{"formula": "Hf3TiSe5Te3", "sg": "P3m1", "xc": "r2SCAN+rVV10", "minimum optical phonon frequency ω_min at the Γ point (imaginary modes negative) [cm⁻¹]": 14.27}
{"formula": "Li2KCs3P2", "sg": "Pm", "xc": "r2SCAN+D4", "minimum optical phonon frequency ω_min at the Γ point (imaginary modes negative) [cm⁻¹]": 38.77, "relative permittivity εr (electronic contribution, averaged over directions)": 5.481, "direction-averaged n(0)": 2.341}
{"formula": "Ag2BaSiS3Se", "sg": "P1", "xc": "rev-vdW-DF2", "remark": "doubtful: it includes the strain energy of another functional's geometry", "E_form [eV/atom]": -1.0}
{"formula": "GaZn2Pd4Mg", "sg": "P4/mmm", "xc": "DFT-r2SCAN", "electronic DOS in a window of about ±0.2 eV centered on the Fermi energy [states/eV per atom]": 0.285}
{"formula": "HgLiCsTe2", "sg": "I-4m2", "xc": "PET-MAD-S 1.6 (machine-learned potential)", "second-order elastic constant C44 [GPa]": 11.31, "ν (Hill average)": 0.240, "longitudinal wave speed cL in a polycrystal [km/s]": 2.474, "polycrystalline transverse sound velocity [km/s]": 1.446, "Debye temperature from elastic constants [K]": 147.1}
{"formula": "MgCN2", "sg": "Pnma", "case": "pressure: 1.5 GPa", "xc": "DD-RSH-CAM", "theoretical energy gap [eV]": 7.2}
{"formula": "VS2", "sg": "R-3m", "case": "biaxial ε∥ = -1.6%, (0001) plane", "experimental value": "unstrained VS2 (P-3m1): highest zone-centre phonon 390 cm⁻¹ (powder, 5 K, far-infrared absorption in a CsI pellet)", "xc": "HSE06+D3(BJ)", "remark": "without LO-TO splitting", "top zone-centre optical mode [cm⁻¹]": 517}
{"formula": "Zr2HfN4", "sg": "Cm", "xc": "DFT (LDA)", "remark": "doubtful: it includes the strain energy of another functional's geometry", "E_form [eV/atom]": -1.9}